Simulation summary

With r2SCAN, we obtain for Ag$_2$Al$_2$TeS$_3$ (C2) a magnetization M of 0.0 μB per atom. Calculations on SrTi$_3$N (P4/mmm) with r2SCAN yield a calculated density of 4.62 g cm⁻³, an E$_{hull}$ (compound itself excluded from the hull) of 829 meV per atom, an atomization energy per atom of 4.17 eV per atom and a DOS at the Fermi level of 1.02 per eV per atom. Calculations on MnPt$_2$Se$_6$ (C2/m) with r2SCAN+rVV10 yield a formation energy per atom of -0.5 eV per atom. With r2SCAN, we obtain for Mn$_3$Pd$_5$(221) (Cmmm) an E$_{vac}$ − E$_F$ of 4.6 eV. In the lab, ScCo (Pm-3m) shows a volume of 15.55 Å³/atom (diffraction). With r2SCAN, we obtain for ScCo (Pm-3m) (ISPIN = 1) an atomic volume of 15 Å³ per atom. With r2SCAN+rVV10, we obtain for GdMg$_2$Ir (Cmcm) an atomic volume of 21 Å³ per atom. Calculations on Mg$_3$WN$_4$ (Pmn2$_1$) with r2SCAN yield a calculated density of 5.07 g cm⁻³, an E$_{hull}$ (compound itself excluded from the hull) of -149 meV per atom and an atomization energy per atom of 5.11 eV per atom. With r2SCAN, we obtain for Ti$_4$CoN$_2$ (Cmcm) a formation energy per atom of -1.3 eV per atom. With r2SCANh, we obtain for Ba$_2$YInSe$_5$ (Cmc2$_1$) a magnetization M of 0.0 μB per atom. Calculations on the (100) surface of Cu2MoO4 (I41/amd) with r2SCAN yield a surface energy γ of 0.3 J m-2. With r2SCANh, we obtain for YBi$_3$Si$_6$O$_{18}$ (P3) an atomic volume of 13 Å³ per atom. With r2SCANh, we obtain for GaAl$_{35}$As$_{18}$P$_{18}$ (Pm) a magnetization M of 0.0 μB per atom. With r2SCAN, we obtain for BaAu2O4 (I41/a) (remark: without LO-TO splitting) a maximum zone-center phonon frequency (no LO-TO splitting) of 625 cm⁻¹. Calculations on Ce$_2$Ni$_5$C$_3$ (P4/mbm) with r2SCAN yield a B$_0$ of 151 GPa. With r2SCAN, we obtain for FeGeSi$_{30}$ (P1) a magnetization M of 0.0 μB per atom. Calculations on the (10-110) surface of Nd5Se4 (R-3m) with RPBE yield a DFT-RPBE adsorption energy E$_{ads}$ of H of -0.64 eV, a DFT-RPBE adsorption energy E$_{ads}$ of S of -4.21 eV and a RPBE adsorption energy of H relative to that of S of 3.57 eV.